Computed values

1. VW3CN3 [P-6m2]: BEEF-vdW density of states within about 0.2 eV of the Fermi level 0.466 states/eV per atom
2. Ca2AgCuAs2 [P-6m2], lattice parameters set to Sr2AgCuAs2 values: MS1 density of states within about 0.2 eV of the Fermi level 0.109 states/eV per atom
3. NbMo2Al9 [Fmmm]: HSE06 volume 15.1 Å³/atom
4. LaTaO4 [Cmc21], -1% uniaxial strain parallel to [010]: SevenNet-0 (machine-learned potential) volume 14.0 Å³/atom [measured: unstrained LaTaO4 (Cmc21): volume = 13.63 Å³/atom (diffraction)]
5. Ga2AlAsSeS2 [Cm]: HSE06 highest zone-centre vibration of the computed cell 437.3 cm⁻¹, energy of mixing from Ga2AlAsSe3 and Ga2AlAsS3 in the Cm structure 12.23 meV/atom
6. TiSiC2 [P-4m2], +1% uniaxial strain parallel to [001]: HSE12s computed band gap 0.97 eV
7. NbPtCu [P-6m2]: optB88-vdW density of states within about 0.2 eV of the Fermi level 0.716 states/eV per atom, mean Fermi velocity 4.764 10⁵ m/s, Drude plasma energy (mean over directions) 5.983 eV, Drude plasma energy (in the basal plane) 5.625 eV, Drude plasma energy (along c) 6.641 eV, resistivity times mean free path, ρλ (mean over directions) 7.722 10⁻¹⁶ Ω m²
8. BeZnSe2 [I-42d]: PBEsol mean electronic relative permittivity 6.725, long-wavelength refractive index (mean over directions) 2.593, birefringence (extraordinary less ordinary index) -0.037
9. RbTlS5 [Cm]: PBEsol hole mass (harmonic mean over directions) 1.239 m_e, shear modulus (Hill average) 7.38 GPa, Young's modulus (Hill average) 17.97 GPa, Poisson's ratio (Hill average) 0.218, longitudinal speed of sound in a polycrystal 2.269 km/s
10. Sc2C [Fd-3m], lattice parameters set to Hf2C values: r2SCAN computed band gap 0.00 eV
11. GaAg3 [P-6m2], lattice parameters set to AuAg3 values: rSCAN (remark: doubtful) mean Fermi velocity 11.43 10⁵ m/s
12. Ba3Ti2O7 [Fmm2], -2.25% uniaxial deformation along [010], cell otherwise fixed: RS-DDH+SOC computed smallest direct gap 4.333 eV